DFT results

When AgZnInTe3 (space group I-42d) is calculated with HSE06, the ΔHf is -0.47 eV atom⁻¹.
When LiGe2N3 (space group Cmc21) is calculated with r2SCAN, the r2SCAN Boltzmann-transport lattice thermal conductivity κl along the best-conducting direction at 300 K is 61.83 W/(m K).
We ran PBEsol, with HSE06's band energies on InGeO3 (space group P-31m) and found that its share of electron resistivity from LA and TA phonon scattering (nearest 5%) is 5 %, its τm (electrons) is 38 fs, its mobility of electrons along the most favourable axis, calculated with full matrix elements is 280 cm²/(V s), its magnitude of the Seebeck coefficient at an electron concentration of 10¹⁸ cm⁻³ in that model is 280 μV K⁻¹, its m*_DOS (electrons, HSE06 bands) is 0.27 mₑ and its μe ⊥ c (tetragonal, trigonal or hexagonal) is 240 cm²/(V s).
We ran r2SCAN on the Fe3Zn (010) surface (space group Cmmm) and found that its surface energy per unit area is 2.07 J m-2.
When HoSe2 (space group P4/nmm) is calculated with r²SCAN+rVV10, the width of the photon-energy interval showing hyperbolic behaviour is 1.76 eV, the chroma is 30, the CIELAB lightness is 64, the colour coordinate a* is 15, the b* value is 25 and the minimum ħω_p over polarizations is 0.26 eV.
When Ba6HfO8 (space group Fm-3m) (temperature: 300, mass of: Ba, mass: 87.6) is calculated with Boltzmann equation in r²SCAN, with Ba's mass set to 87.6, the r2SCAN Boltzmann-transport lattice thermal conductivity κ_lat at 300 K, averaged over x, y and z, with the mass of one element artificially changed is 2.06 W/(m K), the maximum directional κL at 300 K from the r2SCAN phonon Boltzmann transport equation with one element's mass modified is 2.06 W/(m K), the lattice thermal conductivity along the least conductive direction at 300 K (BTE, r2SCAN, one element's atomic mass modified) is 2.06 W/(m K), the lattice thermal conductivity anisotropy κ_max/κ_min at 300 K with one element's mass changed (BTE, r2SCAN) is 1.00, the r2SCAN BTE isotope-pure κph at T = 300 K, averaged over directions, with one element assigned a different mass is 2.06 W/(m K) and the r²SCAN BTE mode-averaged phonon linewidth normalized by frequency at 300 K with mass substitution on one element is 5.99 %.
We ran r2SCAN on AlSiP3 (space group Pnma) and found that its V/N is 17.8 Å^3/atom. In the lab, it shows a volume of 17.61 Å³/atom (diffraction).
We ran r2SCAN on Nb5AlSn2 (space group I4/mcm) and found that its bulk elastic modulus is 165 GPa.
We ran r²SCAN+rVV10 on Cd4GeSe6 (space group Cc) and found that its total magnetic moment per atom is 0.00 μ_B/atom.
When Sc4TiN5 (space group I4/mmm) is calculated with r²SCAN+rVV10, the ΔHf is -2.20 eV atom⁻¹.
We ran phonons at Γ and the response to a field (r²SCAN) on LaGaTe2 (space group R-3m) (temperature: 900, bands: hse06, carriers: electrons, doping: 19) and found that its zero-frequency dielectric constant ε(0) given to AMSET is 28.3 and its effective phonon energy for polar optical scattering is 16 meV.
When Ag2HgGeTe4 (space group I-4) is calculated with r²SCAN+rVV10, the calculated energy band gap is 0.10 eV.